DFT results

Within r²SCAN+U, α-Na2CuP2O7 is found to have a Cu 3d orbital occupancy per atom of 9.2, a DOS-weighted average of E − E_VBM over occupied Cu 3d states of -3.06 eV, a P 3p orbital occupancy per atom of 1.1, a DOS-weighted average of E − E_VBM over occupied P 3p states of -5.11 eV, an O 2p orbital occupancy per atom of 5.1 and a DOS-weighted average of E − E_VBM over occupied O 2p states of -2.80 eV.
Within r²SCAN with spin–orbit coupling, SrTaO2N (strontium tantalum oxynitride) (space group Cc) is found to have an energy separation of the spin-split valence bands of 0.00 meV, a spin-orbit-induced spin splitting in the conduction band of 24 meV and a linear spin-splitting coefficient of the conduction band of 0.37 eV Å.
HgVS2 (space group Pmc21) was studied in r2SCAN, where its density of states at the Fermi level with spin-orbit coupling equals 0.18 per eV per atom.
AcCrUO6 (space group P-31c) was studied in r²SCAN+U shifted to the HSE06 gap, where its refractive index n (λ → ∞) equals 2.04, its high-frequency relative permittivity equals 4.17, its RI at 589 nm equals 2.10, its Δn (long-wavelength limit) equals 0.115, its birefringence Δn at 589 nm equals 0.132 and its Abbe's number equals 26.
Y2NpN4 (space group Pbam) was studied in r2SCAN, where its ΔEf equals -1.7 eV/atom.
CaRhP2O7 (space group Imma) was studied in r2SCAN, where its Rh 4d orbital occupancy per atom equals 7.6, its rhodium 4d band centre (filled states only, Fermi level at zero) equals -1.90 eV, its P 3p orbital occupancy per atom equals 1.1, its phosphorus 3p band centre (filled states only, Fermi level at zero) equals -7.02 eV, its O 2p orbital occupancy per atom equals 5.0 and its oxygen 2p band centre (filled states only, Fermi level at zero) equals -4.69 eV.
Within r2SCAN, Mn2TaGe (space group I4/mmm) is found to have a ΔEf of -0.1 eV/atom.
SrCuZnAl (space group R3m) was studied in r2SCAN, where its electronic DOS at the Fermi energy equals 0.39 per eV per atom.
Within r2SCAN, K2NpIr3O12 (space group R-3m) is found to have an electronic DOS at the Fermi energy of 0.23 per eV per atom.
Within GW (G₀W₀@r²SCAN), B6As (boron subarsenide) (space group R-3m) is found to have a theoretical smallest valence-to-conduction band separation at the same k-point of 3.73 eV, a quasiparticle renormalization factor Z at the VBM of 0.80, a quasiparticle renormalization factor Z at the CBM of 0.82, a theoretical fundamental gap including spin–orbit effects of 3.57 eV and a theoretical direct gap Eg,dir with spin-orbit coupling included of 3.74 eV. Experiment gives it a band gap of 3.47 eV (0 K, photoluminescence at 8-294 K). Experiment gives B6As (R-3m) a smallest direct gap of 3.46 eV (film, room-temperature spectroscopic ellipsometry).
Within r2SCAN, Cs3Ag2O4 (space group Cmcm) is found to have a mean Bader atomic volume of cesium of 35.1 Å3, a mean Bader atomic volume of silver of 19.3 Å3 and a mean Bader atomic volume of oxygen of 15.3 Å3.
MoCr4Ga (space group F-43m) was studied in r2SCAN, where its reflectivity at 450 nm equals 62 %, its reflectivity at 550 nm equals 64 %, its reflectivity at 633 nm equals 60 % and its reflectivity at 650 nm equals 62 %.